First-principles data

DFT-r2SCAN run on L12 Ni3Pd (Pm-3m), spins ferromagnetic finished: V/N = 12 Å³/atom
SevenNet-0 (machine-learned potential) run on PtMn3 (P-4m2, no. 115), ε_biax = -1.5% in the (001) plane (remark: doubtful) finished: V/N = 13 Å³/atom; vs measured: unstrained PtMn3 (Pm-3m): volume = 14.08 Å³/atom (diffraction)
Stillinger-Weber (force field) run on Hg3Cd2Se2Te3 (Imm2, no. 44), ε_biax = -1.5% in the (001) plane finished: V/N = 31 Å³/atom
PET-OMat-S (machine-learned potential) run on SnNiCuIn (F-43m, no. 216) finished: V/N = 18 Å³/atom
DFT-PBEsol run on Hf5SiN8 (I-4, no. 82) finished: V/N = 13 Å³/atom
PET-MAD-S 1.6+D3(BJ) (machine-learned potential) run on Pd3P2S8 (P-3m1, no. 164), ε_[1-100] = -3%, uniaxial finished: V/N = 22 Å³/atom; vs measured: unstrained Pd3P2S8 (P-3m1): volume = 22.54 Å³/atom (diffraction)
SevenNet-0 (machine-learned potential) run on Hf3SiO8 (Immm, no. 71), ε_[010] = +0.8%, uniaxial finished: V/N = 12 Å³/atom
MACE-MPA-0+D3(BJ) (machine-learned potential) run on ZnMg3O4 (P4/mmm, no. 123), P = 10 GPa finished: V/N = 9 Å³/atom
DFT (LDA) run on PbInTe (R-3m, no. 166), P = 1.5 GPa finished: V/N = 34 Å³/atom
LAK run on CuPt (Pm-3m, no. 221), P = 12 GPa finished: V/N = 13 Å³/atom
SevenNet-l3i5 (machine-learned potential) run on Na2GaAlO4 (C2/m) finished: V/N = 10 Å³/atom
DFT-PBEsol run on Zn3Mg4O7 (C2/m, no. 12), C2/m atomic arrangement with 52% mixed pairs finished: V/N = 10 Å³/atom
PBE+D3(BJ) run on WSTe (R3m, no. 160) finished: V/N = 21 Å³/atom
DFT-PBEsol run on Sn3Ge3N8 (Pm, no. 6), ε_biax = -3% in the (001) plane finished: V/N = 14 Å³/atom
DFT-PBE run on ZrHfO4 (Pban, no. 50) finished: V/N = 11 Å³/atom
DFT-PBEsol run on PbVS2 (P63/mmc, no. 194), ε_biax = -2% in the (11-20) plane finished: V/N = 19 Å³/atom
DFT (LDA) run on CaPb3 (Pm-3m) finished: V/N = 27 Å³/atom; vs measured: volume = 29.25 Å³/atom (diffraction)
DFT-r2SCAN run on zinc blende SiGe (F-43m, no. 216) finished: V/N = 21 Å³/atom
DFT-PBEsol run on AlGa3In2N6 (P3m1, no. 156) finished: V/N = 13 Å³/atom
DFT-r2SCAN run on cubic perovskite GeTiO3 finished: V/N = 11 Å³/atom
PET-OMAD-S (machine-learned potential) run on atokite (SnPd3) finished: V/N = 16 Å³/atom; vs measured: volume = 15.71 Å³/atom (diffraction)
PBEsol+D3(BJ) run on Sn2S3Se (P3m1), +1% biaxial strain in the (0001) plane finished: V/N = 22 Å³/atom
WC run on CsCl-type LiCl finished: V/N = 17 Å³/atom; vs measured: LiCl (Fm-3m): volume = 17.00 Å³/atom (diffraction)
rSCAN run on hexagonal CdTe finished: V/N = 35 Å³/atom; vs measured: CdTe (F-43m): volume = 34.01 Å³/atom (diffraction)